trigonal ordered K0.5Na0.5SnSb (space group P3m1); r²SCAN+rVV10; shear modulus 16 GPa; Young's modulus 40 GPa
SrPbNdCoTi2O9 (space group P3c1); the Bethe-Salpeter equation (on r²SCAN's bands); binding energy of the lowest singlet exciton by the Bethe-Salpeter equation 1.187 eV; height of the lowest singlet exciton above the lowest triplet 630.7 meV; separation of the lowest singlet from the first that isn't dark 1082 meV
triclinic Sn7Te2Cl10 (space group P1), (2-10) surface; r²SCAN+rVV10; surface energy 0.21 J/m²
tetragonal Be2GeCN4 (space group I-4); r2SCAN meta-GGA; formation energy -0.51 eV per atom
monoclinic Lu2O6S (space group C2/c); HSE06 hybrid DFT; calculated least direct gap 7.32 eV
orthorhombic CuPrCsTe3 (space group Cmcm); r2SCAN meta-GGA; least plasma energy over polarisations 0.91 eV; ratio of the second-greatest to the greatest of the three principal plasma energies 0.68; share of sunlight that a flat surface absorbs 72 %; plasmonic quality −ε1/ε2 at 1550 nm 1.23; reflectance at 1550 nm 61 %; contrast of the reflectance between polarisations at 1550 nm 60 points
orthorhombic Ta2ZrC3 (space group Immm); r2SCAN meta-GGA; formation energy -0.81 eV per atom
RuSi2 (space group Cmce); r2SCAN meta-GGA; calculated least direct gap 0.79 eV
tetragonal RuMg (space group P4/mmm); r2SCAN meta-GGA; bulk modulus 118 GPa
monoclinic MgTe9 (space group C2), temperature: 600, bands: hse06, carriers: holes, doping: 19; perturbation theory (r²SCAN); electronic permittivity, as AMSET was given it 23.9
tetragonal Ta7HfGe8As7Se (space group P4mm); r2SCAN meta-GGA; bulk modulus 150 GPa
rhombohedral ThBaO3 (space group R-3c); r2SCAN meta-GGA; calculated least direct gap 4.41 eV
rhombohedral ZnAs2Br2 (space group R-3m), gap: G0W0, wavelength: 193, period: 100, width: 30, height: 150; Meep, on r²SCAN with the gap of G0W0@r²SCAN; wire-grid extinction ratio at 193 nm 35.4 dB; wire-grid transmittance at 193 nm 24 %
bct-BN; r2SCAN meta-GGA; calculated least direct gap 6.48 eV [experimental value: BN (hexagonal (h-BN), P63/mmc): smallest direct gap 6.45 eV (film, doped, 300 K, photocurrent excitation spectroscopy)]
rhombohedral Zr2Te3 (space group R-3); r²SCAN+rVV10, from the Fermi surface; mean plasma frequency 2.50 eV
monoclinic MnNiBi2O6 (space group P21/c); Meep, on r²SCAN+U with the gap of HSE06; wire-grid extinction ratio at 365 nm 9.4 dB; wire-grid transmittance at 365 nm 82 %
hexagonal Hf3MgN4 (space group P63/mmc); r2SCAN meta-GGA; bulk modulus 231 GPa
trigonal Rh4Ru7Li (space group P3m1); DFT (PBEsol); density 11.64 g/cm³; energy above competing phases 24 meV/atom; states at Fermi level 0.94 per eV per atom
Sn5PoTe4 (space group R3m), (11-20) surface; r²SCAN+rVV10; surface energy 0.43 J/m²
monoclinic Sc2S3 (space group C2/m), (10-1) surface; r2SCAN meta-GGA; surface energy 0.41 J/m²
zinc-blende MgSe (space group F-43m), temperature: 300; r²SCAN+rVV10; lattice thermal conductivity along c at 300 K by the Boltzmann equation in r2SCAN 25.37 W/(m K)
Si2B11As (space group Cm); r²SCAN+rVV10; net magnetic moment 0.00 μB per atom
monoclinic MgCu7Ge8O24 (space group P2/m), temperature: 300; r2SCAN meta-GGA (remark: without scattering by spins); mean lattice thermal conductivity with one isotope of each element at 300 K by the Boltzmann equation in r2SCAN 7.08 W/(m K)
NaAsSe2 (space group Cc); at 0 K, r²SCAN+rVV10; largest clamped Pockels coefficient r 20.46 pm/V; largest clamped n³r 461.9 pm/V; clamped n³r over the permittivity along the field in the best direction 39.72 pm/V